Within HSE06 hybrid DFT, tetragonal InY2Ag (P4/mmm) is found to have an average volume per atom of 25.4 Å3/atom. Sc4P3Se (Pm-3m) was studied in DFT (PBEsol), where its average volume per atom equals 18.4 Å3/atom. tetragonal ordered Mg0.25Hg0.25Zn0.5Se (P-4m2) was studied in PET-OMat-S (machine-learned potential), where its average volume per atom equals 26.1 Å3/atom. trigonal ordered Mg0.5Zn0.5O (P3m1) (superlattice with a 2 + 2 repeat) was studied in DFT (PBEsol), where its average volume per atom equals 11.9 Å3/atom. Within AM05, orthorhombic TiRuW2N4 (Amm2) is found to have an average volume per atom of 9.8 Å3/atom. Within r2SCAN meta-GGA, orthorhombic K2MgH3F (Immm) is found to have an average volume per atom of 15.5 Å3/atom. Within HSE06 hybrid DFT, hexagonal YInS2 (P6_3/mmc) is found to have an average volume per atom of 25.7 Å3/atom. Within DFT-LDA, Sr3BaS4 (Cmmm) is found to have an average volume per atom of 27.3 Å3/atom. Within DFT (PBEsol), cubic Tl3TaS4 (I-43m) is found to have an average volume per atom of 27.4 Å3/atom. Experiment gives it a volume of 28.20 Å³/atom (diffraction). HfZrTiTeS5 (P1) was studied in HSE06+D3(BJ), where its average volume per atom equals 21.8 Å3/atom. Within r2SCAN meta-GGA, tetragonal K2MgSnTe4 (I-42m) is found to have an average volume per atom of 34.9 Å3/atom. Within MS-B86bl, trigonal SrCr2Sb2 (P-3m1) is found to have an average volume per atom of 28.4 Å3/atom. trigonal Ti5MoC3N3 (P3m1) was studied in r²SCAN+SOC, where its average volume per atom equals 9.9 Å3/atom. Within r²SCAN+D3(BJ), hexagonal LiBrF2 (P6_3/mmc) is found to have an average volume per atom of 14.9 Å3/atom. Within SevenNet-0+D3(BJ) (machine-learned potential), monoclinic La2Pb2S3OCl2 (Pm) is found to have an average volume per atom of 29.3 Å3/atom. tetragonal RbAuC2 (P4/mmm) was studied in DFT-LDA, where its average volume per atom equals 24.3 Å3/atom. LaRh2NiB (P4/mmm) was studied in HSE06 hybrid DFT, where its average volume per atom equals 14.7 Å3/atom. orthorhombic Ba2Ir2CoRhB4 (C222) was studied in r²SCAN+rVV10, where its average volume per atom equals 16.8 Å3/atom. Within DFT (PBEsol), hexagonal Ti3AuN2 (P6_3/mmc) is found to have an average volume per atom of 11.8 Å3/atom. Within DFT (PBEsol), TiCuB (Cmcm) is found to have an average volume per atom of 10.6 Å3/atom. Within rVV10, monoclinic ordered MoS0.5Se0.5Te (Pm) is found to have an average volume per atom of 23.4 Å3/atom. CsKSe (P42/mmc) was studied in DFT (PBEsol), where its average volume per atom equals 43.1 Å3/atom. Within PET-OMat-S (machine-learned potential), Ga5PN3Sb (Imm2) (remark: doubtful: it relaxed to a cell whose proportions differ from the given one's by over 8%) is found to have an average volume per atom of 16.3 Å3/atom. Within PET-MAD-S 1.6 (machine-learned potential), Pt3AuAl8 (Pm-3m) is found to have an average volume per atom of 17.4 Å3/atom. NbCdBr4 (C2/m) was studied in vdW-DF3-opt1, where its average volume per atom equals 27.3 Å3/atom. Within DFT (PBEsol), rhombohedral TlBiF4 (R-3m) (remark: doubtful: two programs disagree under PBEsol) is found to have an average volume per atom of 18.2 Å3/atom. orthorhombic SrO4Cl2 (Ccce) was studied in r²SCAN+rVV10, where its average volume per atom equals 15.4 Å3/atom. Experimentally, it has a volume of 16.28 Å³/atom (293 K, diffraction). tetragonal OsGa2 (I4/mmm) was studied in TM, where its average volume per atom equals 13.9 Å3/atom. Li2MgCdAs2 (P-4m2) was studied in r2SCAN meta-GGA, where its average volume per atom equals 20.1 Å3/atom. NiAs-type NbS (P63/mmc) was studied in DFT (PBEsol), where its average volume per atom equals 15.1 Å3/atom. When it is measured, the volume is 15.42 Å³/atom (diffraction). rhombohedral BaSrPdMg (R3m) was studied in optB86b-vdW, where its average volume per atom equals 36.7 Å3/atom. cubic Y3InN (Pm-3m) was studied in r2SCAN meta-GGA, where its average volume per atom equals 22.3 Å3/atom.